[PBE+D3(BJ)] PtTe (space group R-3m, No. 166): unit cell dimension a = 3.962 Å, lattice parameter c = 19.57 Å, ρ = 12.08 g/cm3, ⟨dNN⟩ = 2.601 Å, minimum distance from Te to its nearest neighbors = 2.601 Å, maximum first-shell bond length around tellurium = 2.601 Å [experiment: a = 3.958, c = 19.819 Å (295 K, powder X-ray diffraction)]
[r²SCAN] Cd4S2SeTe (space group P3m1, No. 156): wavenumber of the lowest-lying optical phonon at the Brillouin zone centre (negative if imaginary) = 25.13 cm-1
[PBE+D3] K2AgLuCl6 (space group Fm-3m, No. 225), pressurized to 2 GPa: calculated smallest valence-to-conduction band gap at the same k-point = 4.037 eV
[revTPSS] BaPb3 (space group R-3m, No. 166), under biaxial strain of -2.25% in the (0001) plane: density of states within about 0.4 eV of the Fermi energy = 0.493 states/eV per atom
[r²SCAN+D3(BJ)] K2ClBr (space group R-3m, No. 166), +1% equibiaxial strain in (0001), other strain components zero: electron band mass = 0.41 m_0
[r²SCAN+rVV10] pyrite-type PdSe2: density of states within about 0.4 eV of the Fermi energy = 0.532 states/eV per atom, modulus of rigidity (Hill average) = 18.63 GPa, Young's modulus (Voigt–Reuss–Hill average) = 52.56 GPa, c11 = 111.1 GPa, c12 = 91.02 GPa, c44 = 28.14 GPa
[PBE0@PBE] NaO (space group P-62m, No. 189), under biaxial strain of -1.6% in the (11-20) plane: calculated Eg = 4.65 eV
[PBEsol] SrZrO3 (space group Imma, No. 74): calculated Eg = 3.50 eV